vacancy-ordered double perovskite cesium chlorostannate (-0.5% biaxial strain in the (001) plane) was studied in r2SCAN meta-GGA, where its computed band gap equals 3.2 eV. In the lab, unstrained Cs2SnCl6 (vacancy-ordered double perovskite, Fm-3m) shows a band gap of 3.9 eV.
2H-stannic sulfide in #164 was studied in GW (G₀W₀@PBE), where its computed band gap equals 2.0 eV. In experiments on it, the band gap is 2.3 eV (hexagonal).
Within vdW-DF2, B32 LiGa (-3% biaxial strain in the (001) plane, other dimensions held) (remark: without LO-TO splitting) is found to have a highest zone-center phonon of 321 cm⁻¹.
NaInSe₂ in #166 was studied in DFT (PBEsol), where its bulk modulus equals 42 GPa.
Within DFT (PBE), ordered CdS₀.₅Te₀.₅ in #115 (+1.5% biaxial strain in the (001) plane) is found to have a volume of 32 Å³ per atom.
calcium dicarbide-I (+3% uniaxial strain along [110], other dimensions held) was studied in DFT (PBEsol), where its computed band gap equals 1.2 eV.
half-Heusler LiZnAs in F-43m (at 8 GPa) was studied in DFT (PBEsol), where its lattice constant a equals 5.687 Å, its density equals 5.318 g/cm³, its mean distance to the nearest neighbour equals 2.462 Å, its shortest distance from Zn to its first shell of neighbours equals 2.462 Å, its longest distance from Zn to its first shell of neighbours equals 2.462 Å and its change in volume equals -9.896 %. As measured, LiZnAs (fluorite, F-43m) at ambient pressure has a = 5.924 Å. As measured, LiZnAs (zincblende, F-43m) at ambient pressure has a density of 4.58 g/cm³.
Within DFT (PBE), iridium is found to have a volume of 15 Å³ per atom. In experiments on it, the volume is 14.15 Å³/atom (diffraction).
Within AIREBO (force field), diamond (carbon) (+1.6% biaxial strain in the (001) plane) is found to have an energy relative to the unstrained cell of 10.32 meV/atom and a mean in-plane stress, positive in tension of 17.65 GPa.
Within DFT (PBEsol), Sn₂Si in #141 is found to have a density of 6.415 g/cm³, a mean distance to the nearest neighbour of 2.773 Å, a lattice constant a of 5.449 Å, a lattice constant c of 9.259 Å, a mean distance from Sn to its 6 nearest neighbours of 2.996 Å and a mean distance from Si to its 6 nearest neighbours of 2.793 Å.
Within DFT (PBEsol), CaCu₂Sb₂ in #164 is found to have a lowest optical phonon at the zone centre (negative if imaginary) of 29.76 cm⁻¹.
Within DFT (PBE), 3C-carborundum in #216 (-2% uniaxial strain along [001]) is found to have a volume of 10 Å³ per atom. In the lab, unstrained SiC (F-43m) shows a volume of 10.35 Å³/atom (diffraction).